Simulation summary

orthorhombic V₂O₅ (space group Pmmn, No. 59) by r²SCAN → V/N 12.7 Å^3/atom; vs expt.: volume 12.80 Å³/atom (292 K, diffraction)
MgZnSn₂As₄ (space group I4̄, No. 82) by G₀W₀@r²SCAN (with r²SCAN's spin-orbit coupling added) → calculated minimum direct band gap (G0W0+SOC) 0.95 eV, calculated ΔE_g (direct minus fundamental, SOC-corrected G0W0) 0.00 eV
RbGd₂CuSe₄ (space group Cmcm, No. 63) by r²SCAN+rVV10 → max. atomic moment 6.97 Bohr magnetons, net magnetization 0.00 T, energy advantage of parallel spin alignment over the best alternative arrangement -5 meV per magnetic atom
Sc₃GeN₂ (space group P6₃/mmc, No. 194) by r²SCAN → G-modulus 109 GPa, E 263 GPa
Lu₂Ni₂GaGe₃ (space group Amm2, No. 38) by r²SCAN → heat of formation -0.66 eV atom⁻¹
Bi₂O₂Te (space group I4/mmm, No. 139), N dopant on an O site by the study of a defect (r²SCAN, against HSE06's band edges) → defect formation enthalpy at mid-gap E_F under the growth conditions most favourable to the defect 1.96 eV
PrMoN₂ (space group Pnma, No. 62) by r²SCAN → Wulff shape elongation 1.138, particle flatness (Wulff model) 1.01, percentage area of the main crystallographic form in the equilibrium habit 30 %, weighted surface energy of the Wulff shape 1.35 J/m2, nanoparticle formation energy (size 5 nm) -0.914 eV atom⁻¹, sphericity Ψ of the equilibrium particle shape 0.94
Be2GeSiN4 (space group I-4), Ge on Be's site by the study of a defect in HSE06 (with r²SCAN's lattice and size correction) → donor level below the CBM (HSE06) 0.77 eV, HSE06 trap depth of the deepest defect level, relative to the nearest band edge 0.77 eV
Nb₃C₂ (space group Immm, No. 71) by r²SCAN → V/N 13.1 Å^3/atom
KNaO (space group P4/nmm, No. 129), N dopant on an O site by the study of a defect (r²SCAN+rVV10, against HSE06's band edges) → defect formation enthalpy at mid-gap E_F under the growth conditions most favourable to the defect 2.52 eV
Ti2Ta3Mo4 (space group I4/mmm), (101) surface by LDA → surface energy per unit area 2.92 J/m2
W₂₃TcN₄₈ (space group C222, No. 21) by r²SCAN → V/N 20.7 Å^3/atom